Simulation summary

According to r²SCAN, Sc2InAlN4 [P2/m] (remark: without LO-TO splitting) has an ω$_{max}$(Γ) of 696 cm^-1.
At the GGA-PBEsol level, Y4FeRuNi2 [I4/mmm] (under biaxial strain of -0.75% in the (110) plane) (remark: without LO-TO splitting) shows an ω$_{max}$(Γ) of 222 cm^-1.
At the HSE level, Mg$_2$CdHg$_4$S$_7$ [R3m, No. 160] (biaxially strained by +0.5% in the (0001) plane) (remark: without LO-TO splitting) shows an ω$_{max}$(Γ) of 381 cm^-1.
According to GGA-PBEsol, InGaP$_2$ [Pmn2$_1$, No. 31] (remark: without LO-TO splitting) has an ω$_{max}$(Γ) of 364 cm^-1. In experiments on InGaP2 (alloy, F-43m), the highest zone-centre phonon is 372 cm⁻¹ (infrared transmission).
According to PET-MAD-S 1.6 (machine-learned potential), Be$_2$PbS$_3$ [P$\bar{3}$m1, No. 164] (remark: without LO-TO splitting) has an ω$_{max}$(Γ) of 474 cm^-1.
At the r²SCAN level, MgHfZnGa [Pmmm] (+1.5% biaxial strain in the (010) plane) (remark: without LO-TO splitting) shows an ω$_{max}$(Γ) of 291 cm^-1.
According to DFT-LDA, CdCN2 [R-3m] (+2.4% shear strain between [11-20] and [1-100]) (remark: without LO-TO splitting) has an ω$_{max}$(Γ) of 2057 cm^-1.
At the rVV10 level, ZrSSe [P2$_1$/m, No. 11] (remark: without LO-TO splitting) shows an ω$_{max}$(Γ) of 302 cm^-1.
At the r²SCAN+D3(BJ) level, GaVO4 [Cmcm] (remark: without LO-TO splitting) shows an ω$_{max}$(Γ) of 965 cm^-1.
At the r²SCAN level, CuPN$_2$ [I$\bar{4}$2d, No. 122] (under uniaxial strain of -2.4% in the [001] direction) (remark: without LO-TO splitting) shows an ω$_{max}$(Γ) of 1030 cm^-1.
According to MACE-MPA-0 (machine-learned potential), Ag2SnH6 [P-3m1] (remark: without LO-TO splitting) has an ω$_{max}$(Γ) of 1648 cm^-1.
At the r²SCAN level, FePtNi$_{10}$ [C2/m, No. 12] ([010] axis strained by -2.4%, remaining dimensions unchanged) (remark: without LO-TO splitting) shows an ω$_{max}$(Γ) of 306 cm^-1.
At the HSE level, GaAl$_3$AsBi$_3$ [P3m1, No. 156] (remark: without LO-TO splitting) shows an ω$_{max}$(Γ) of 348 cm^-1.
According to r²SCAN, MgBe$_4$S$_2$Se$_3$ [R3m, No. 160] (remark: without LO-TO splitting) has an ω$_{max}$(Γ) of 614 cm^-1.
According to SevenNet-0 (machine-learned potential), AuSi [Pnma, No. 62] (same cell size and shape as AuAl) (remark: doubtful: it relaxed to a cell whose proportions differ from the given one's by over 8%; without LO-TO splitting) has an ω$_{max}$(Γ) of 308 cm^-1.
According to GGA-PBEsol, tetragonal YNbO4 [I41/a] (remark: without LO-TO splitting) has an ω$_{max}$(Γ) of 785 cm^-1. Measurements on YNbO4 (M fergusonite (monoclinic), C2/c) find a highest zone-centre phonon of 832 cm⁻¹ (Raman-active modes only, Raman spectroscopy).
At the GGA-PBEsol level, fergusonite LuNbO$_4$ [C2/c, No. 15] (remark: without LO-TO splitting) shows an ω$_{max}$(Γ) of 800 cm^-1.
According to HSE, IrB [P$\bar{6}$m2, No. 187] (remark: without LO-TO splitting) has an ω$_{max}$(Γ) of 563 cm^-1.
At the PBEsol+SOC level, Rb3ClBr2 [P-3m1] (on the lattice of Cs3ClBr2) (remark: without LO-TO splitting) shows an ω$_{max}$(Γ) of 110 cm^-1.
According to PET-OMat-S (machine-learned potential), RhPdO2 [R-3m] (-3% uniaxial strain along [11-20], other dimensions held) (remark: without LO-TO splitting) has an ω$_{max}$(Γ) of 662 cm^-1. Experimentally, unstrained RhPdO2 (delafossite, R-3m) has a highest zone-centre phonon of 664 cm⁻¹ (A1g, highest of Raman-active modes only, Raman scattering).
According to r²SCAN, zinc-blende AlP (under uniaxial strain of -1% in the [110] direction) (remark: without LO-TO splitting) has an ω$_{max}$(Γ) of 444 cm^-1. In the lab, unstrained AlP (zincblende, F-43m) shows a zone-centre TO phonon of 54.5 meV, or 440 cm⁻¹.
According to SevenNet-0 (machine-learned potential), ZrMnCoGe [F-43m] (+1.5% biaxial strain in the (001) plane) (remark: without LO-TO splitting) has an ω$_{max}$(Γ) of 213 cm^-1.
According to GGA-PBEsol, TlSbF4 [C2] (remark: doubtful: it relaxed to a cell whose proportions differ from the given one's by over 8%; without LO-TO splitting) has an ω$_{max}$(Γ) of 473 cm^-1.
According to r²SCAN, Ti$_3$Mg$_2$ [R$\bar{3}$m, No. 166] (remark: without LO-TO splitting) has an ω$_{max}$(Γ) of 300 cm^-1.